compound, symmetry, case, functional, remark, result, expt.
sodium thallium niobium oxide Na2TlNbO4, "I-42m, tetragonal", "(100) face, 14.7 Å film", r2SCAN, -, calculated direct band gap 3.034 eV, -
intermetallic Pt5Ni3Cu8, "C2/m, monoclinic", "Pd_{Pt} center (site 1 of 3), 1 in 15", HSE06, -, electronic DOS in a window of about ±0.4 eV centered on the Fermi energy 0.364 states/eV per atom, -
intermetallic Ir2Rh(001) surface, "Immm, orthorhombic", 8.1 Å film, HSE06, -, electronic DOS in a window of about ±0.2 eV centered on the Fermi energy 0.932 states/eV per atom, -
zirconium tantalum niobium nitride ZrTaNb4N6, "P3m1, trigonal", "neutral Ta_{Zr} center, 48-atom cell, from the pure elements", PET-OMat-S (machine-learned potential), -, formation energy E_f 1.27 eV, -
BiGaTeO6, P312, "Zn substituting for Ga, 1 in 6", r2SCAN, -, lattice constant a 5.178 Å; cell parameter along the c axis 4.967 Å; avg. dopant–NN distance (6 neighbors) 2.062 Å; relative change in volume per atom -0.282 %, -
strontium yttrium silver selenide Sr2YAgSe4, "P2/m, monoclinic", -, PET-OMAD-S (machine-learned potential), -, θD from the mean sound velocity 231.2 K, -
intermetallic AgAu5Zn3Ga6, "P-62m, hexagonal", close pair, r2SCAN, -, electronic DOS in a window of about ±0.4 eV centered on the Fermi energy 0.344 states/eV per atom; defect pairing energy (negative when pairing is favourable) 0.048 eV, -
Ti2Nb3CN4, "P-6m2, hexagonal", -, r²SCAN+SOC, -, electronic DOS in a window of about ±0.4 eV centered on the Fermi energy 0.440 states/eV per atom, -
yttrium manganese palladium silicide YMnPdSi2, "I-4m2, tetragonal", "(100) face, 4.0 Å film", optB88-vdW, -, calculated Eg 0.00 eV, -
lead tin sulfide PbSnS2, "C2/m, monoclinic", "(010) face, 16.4 Å film", HSE06, "doubtful: the cells may differ in a second way, such as a distortion that only some of them made, so their differences needn't come from the stated change", calculated Eg 1.29 eV, bulk PbSnS2 (Pnma): optical gap = 1.05 eV
intermetallic InNiBi, "F-43m, cubic", -, LDA, -, stiffness matrix element C44 24.31 GPa; ν_VRH 0.347; aggregate compressional wave velocity VP 3.705 km s⁻¹; polycrystalline shear wave velocity 1.793 km s⁻¹; θD from the mean sound velocity 218.2 K, -
strontium indium nitride Sr4In2N, "I4_1/amd, tetragonal", "Hf_{Sr} center (13-fold site), 1 in 16", r²SCAN+SOC, -, electronic DOS in a window of about ±0.4 eV centered on the Fermi energy 0.323 states/eV per atom, -
ordered Rb0.5Na2.5As, "Immm, orthorhombic", -, sX-LDA, doubtful: the gap is so narrow that the bands may be crossed or inverted, calculated direct band gap 0.047 eV, -
GeS2, "Fdd2, orthorhombic", "Sn_{Ge} center (site 1 of 2), 1 in 12", LDA, doubtful: it includes the strain energy of another functional's geometry, substitutional energy 0.02 eV, -
yttrium bismuth oxide Y2BiO2, "I4/mmm, tetragonal", "Pd_{Bi} center, 1 in 5", HSE06, -, substitutional energy 0.61 eV, -
ilmenite NiTiO3, -, "La_{Ti} center, 1 in 8", PBEsol, not the ground state, total spin moment ms of the cell 15 Bohr magnetons; maximum site-projected spin moment 1.464 Bohr magnetons, -
Ti4SbN2S, P-6m2, "(11-20) surface, 7.9 Å film", r2SCAN, -, electronic DOS in a window of about ±0.2 eV centered on the Fermi energy 0.524 states/eV per atom, -
LaFeCoAsN, Cmc21, -, MACE-MPA-0 (machine-learned potential), -, compression modulus 112 GPa, -
Pt2S2SeTe, "P3m1, trigonal", "Sb_{Te} center (site 2 of 2), 1 in 6", HSE06+D3(BJ), doubtful: it relaxed to a cell whose proportions differ from the given one's by over 8%, electronic DOS in a window of about ±0.4 eV centered on the Fermi energy 0.119 states/eV per atom, -
intermetallic Sc4FeCo3(100) surface, "I4/mmm, tetragonal", 6.5 Å film, PBEsol, -, calculated Eg 0.00 eV, -
Sr4N2BrI, "R-3m, rhombohedral", "neutral V_{Sr} center (site 2 of 2), 32-atom cell, from the pure elements", PBEsol, -, formation energy E_f 4.61 eV, -
AlB2-type BaGa2, -, "neutral H_{i} center, 24-atom cell", HSE06, -, electronic DOS in a window of about ±0.4 eV centered on the Fermi energy 0.406 states/eV per atom, -
intermetallic LaV6Sn6, "P6/mmm, hexagonal", -, PBEsol, -, lowest zone-center optical phonon frequency (negative if imaginary) 68.73 cm-1, -
LiH3O2, "C2/m, monoclinic", "N_{O} center (3-fold site), 1 in 16", HSE03, -, calculated max. energy gap near EF 4.984 eV; calculated occupied-unoccupied gap 0.246 eV; total spin moment ms of the cell 1 Bohr magnetons; maximum site-projected spin moment 0.329 Bohr magnetons, -
Ni2PTe2, "P6_3/mmc, hexagonal", -, HSE06+D3(BJ), -, electronic DOS in a window of about ±0.2 eV centered on the Fermi energy 0.386 states/eV per atom, -
Hf3ZrSb2As2, "P3m1, trigonal", "neutral V_{Hf} center (site 3 of 3), 32-atom cell", r²SCAN+D3(BJ)-ATM+SOC, -, electronic DOS in a window of about ±0.4 eV centered on the Fermi energy 0.396 states/eV per atom, -
strontium iridium silicide SrIrSi, "P2_13, cubic", "(001) face, 9.7 Å film", PBEsol, -, electronic DOS in a window of about ±0.2 eV centered on the Fermi energy 0.396 states/eV per atom, -
SrNi2As2O8, "R-3, rhombohedral", "N_{O} center (4-fold site), 1 in 32", HSE06, -, calculated max. energy gap near EF 2.952 eV; calculated occupied-unoccupied gap 2.952 eV; total spin moment ms of the cell 17 Bohr magnetons; maximum site-projected spin moment 1.753 Bohr magnetons, -
Cr2Co2Ni3Pt, Fmmm, -, HSE06, doubtful: the cell isn't fully relaxed, formation energy -0.07 eV atom⁻¹, -
vacancy-ordered double perovskite Cs2ZrCl6(110) surface, -, 14.6 Å film, HSEsol, -, calculated direct band gap 4.985 eV, "Cs2ZrCl6 (Fm-3m): optical gap = 4.77 eV (nanostructure, UV-visible absorption onset)"
spinel Ge3N4, -, "Ti_{Ge} center (6-fold site), 1 in 24", HSE06, doubtful: it includes the strain energy of another functional's geometry, substitutional energy -3.01 eV, -
ordered Sn0.6Ge0.4Se2, "P-3m1, trigonal", -, HSE06, -, electronic DOS in a window of about ±0.4 eV centered on the Fermi energy 0.167 states/eV per atom, -